DFT results

Formula  Symmetry  System  Method  Remark  Result  experiment
monoclinic Gd₈Ta₇WO₃₂  C2, no. 5  -  DFT-r2SCAN  the magnetic order is undecided  largest atomic moment 6.87 μB; magnetisation 0.52 T; lead of parallel spins over the best other order -2 meV per magnetic atom  -
tetragonal TiPd₄Zn₃  I4/mmm, no. 139  (112) surface  DFT-r2SCAN  -  work function 4.36 eV  -
tetragonal Th₄Fe₄AlSi₃  P4mm, no. 99  -  DFT-r2SCAN  -  density 8.94 g/cm³; energy above competing phases 57 meV/atom; cohesive energy 5.42 eV/atom; states at Fermi level 0.18 per eV per atom  -
D024 TiPt3  P63/mmc  -  DFT-r2SCAN  -  density 17.44 g/cm³; energy above competing phases -65 meV/atom; cohesive energy 6.33 eV/atom; states at Fermi level 0.23 per eV per atom  -
tetragonal Ba₃Fe₂TiO₈  P4/mmm, no. 123  -  r²SCAN+U  -  density 6.02 g/cm³; energy above competing phases 29 meV/atom  -
Li3VO4  Pmn21  -  DD-r²SCANH  -  calculated band gap 7.57 eV  optical gap = 3.87 eV (single crystal, UV-visible transmission edge)
orthorhombic Li₂FeAlO₄  C222₁, no. 20  -  r²SCANh  -  volume 10.9 Å³/atom  -
rhombohedral LiTaO₂  R-3m, no. 166  -  DFT-HSE06  -  calculated least direct gap 2.77 eV  -
La4Ti26N39  P1  -  DFT-r2SCAN  -  shear modulus 81 GPa; Young's modulus 207 GPa  -
rhombohedral K₃Sc₄Te₈  R-3m, no. 166  (0001) surface  r²SCAN+rVV10  -  surface energy 0.40 J/m2  -
perovskite CdTiO₃  Pnma, no. 62  (121) surface  DFT-r2SCAN  -  surface energy 1.12 J/m2  -
orthorhombic MgZn₂Be₃S₆  Pna2₁, no. 33  (010) surface  DFT-r2SCAN  -  ionization energy 6.71 eV  -
Ni11Mn3O16  C2/m  (10-1) surface  r²SCAN+U  may be polar  surface energy 1.14 J/m2  -
monoclinic Ni₂AlSi  P2₁, no. 4  (102) surface, non-spin-polarized  DFT-r2SCAN  -  work function 4.72 eV  -
monoclinic LiSr₃GaAs₂S₂  P2/m, no. 10  -  DFT-HSE06  -  calculated band gap 1.20 eV  -
tetragonal Sn₃Ge  I-42d, no. 122  (001) surface  DFT-r2SCAN  -  adsorption energy of whole NH3 in r2SCAN -0.80 eV  -